First-principles data

Compound, Symmetry, System, measured, Functional, Remark, Result
Cu2RhAl3, "P4/mmm, tetragonal", at the lattice parameters of Ru2RhAl3, -, DFT-HSE06, -, DOS near EF (about ±0.2 eV) 0.238 states/eV per atom
P2S3 (diphosphorus trisulfide), "Pnma, orthorhombic", -, -, PET-OMAD-S+D3(BJ) (machine-learned potential), -, min. optical phonon freq. at Γ (imag. as negative) -41.35 1/cm
C2Cl3N, "Cmc21, orthorhombic", pressurized to 3 GPa, -, mBEEF, -, calculated energy gap 4.86 eV
C4H5N2O3P, "P21/c, monoclinic", pressurized to 3 GPa, "C4H5N2O3P (P21/c) at ambient pressure: volume 10.90 Å³/atom (293 K, diffraction)", r²SCAN+D3(BJ), -, V/N 8.8 Å^3/atom
IrAg2CuAl4, "P3m1, trigonal", "(0001) biaxial strain, ε∥ = +1.5%, ε⊥ = 0", -, PET-OMat-S (machine-learned potential), -, energy relative to the unstrained structure 6.076 meV per atom; ⟨σ∥⟩ (tension positive) 3.893 GPa
Co2NiCu, P21/m, -, -, SOGGA, -, DOS near EF (about ±0.2 eV) 1.046 states/eV per atom; degree of spin polarisation around EF -67.99 %; highest spin moment of any atom 1.626 μB
BaCuSn3, "I4mm, tetragonal", -, -, DFT-PBEsol, -, formation enthalpy -0.46 eV/atom
BaSbAs, "P21/m, monoclinic", uniaxial strain ∥ [001]: -1%, -, DFT-PBEsol, -, V/N 31.0 Å^3/atom
BaMn2PSb, "I4mm, tetragonal", non-spin-polarized, -, DFT-PBEsol, -, V/N 20.0 Å^3/atom
FePd8Cu2, C2/m, +1% biaxial strain in the (001) plane, -, MACE-MPA-0 (machine-learned potential), -, energy relative to the unstrained structure 2.094 meV per atom; ⟨σ∥⟩ (tension positive) 2.256 GPa
CoRuP2, "P21/m, monoclinic", uniaxial strain ∥ [010]: -0.5%, -, DFT-r2SCAN, -, lattice parameter along the a axis 5.197 angstrom; unit cell dimension b 3.315 angstrom; c lattice constant 5.808 angstrom; D_calc 7.367 g/cm³; nearest-neighbor distance averaged over all atoms 2.258 angstrom; shortest Co–neighbor distance in the first coordination shell 2.225 angstrom
TaPb2, "Fddd, orthorhombic", uniaxial strain ∥ [010]: +2%, -, OFR2, -, DOS near EF (about ±0.4 eV) 0.555 states/eV per atom
anti-ThCr2Si2-type Dy2BiO2, -, pressurized to 10 GPa, -, DFT-PBEsol, -, V/N 17.4 Å^3/atom
RbLiSe, P4/nmm, -2.4% uniaxial strain along [100], -, DFT-PBEsol, without LO-TO splitting, highest-frequency Γ mode without LO–TO splitting 362 1/cm
PtRuF6, "P312, trigonal", -, -, DFT (LDA), -, calculated energy gap 0.00 eV
TaSn3S8, "P-3m1, trigonal", -1% equibiaxial strain in (0001), -, HSE06+D3(BJ), -, DOS near EF (about ±0.4 eV) 0.122 states/eV per atom
Si3Ge5, "R3m, rhombohedral", +1.5% equibiaxial strain in (0001), -, DFT-r2SCAN, -, energy relative to the unstrained structure 5.651 meV per atom; ⟨σ∥⟩ (tension positive) 2.830 GPa
LuFeSi, "I4/mmm, tetragonal", -, -, DFT-HSE06, doubtful: it relaxed to a cell whose proportions differ from the given one's by over 8%, V/N 17.9 Å^3/atom
Cs2PdO2, "Immm, orthorhombic", -, -, DFT-PBEsol, -, V/N 19.6 Å^3/atom
TaCo4Al3, "P4/mmm, tetragonal", -, -, MACE-MPA-0 (machine-learned potential), -, formation enthalpy -0.50 eV/atom
Li2CrI4, "C2/m, monoclinic", -, -, DFT-PBEsol, -, formation enthalpy -0.96 eV/atom
Cr2O, "Pbcn, orthorhombic", -, -, DFT-PBEsol, -, formation enthalpy -0.64 eV/atom
BaPbTa2O6, "P4/mmm, tetragonal", -1% equibiaxial strain in (001), -, MACE-MPA-0 (machine-learned potential), -, energy relative to the unstrained structure 2.896 meV per atom; ⟨σ∥⟩ (tension positive) -3.408 GPa
H2TeNF5, "P21, monoclinic", -, -, TASK, -, calculated energy gap 3.74 eV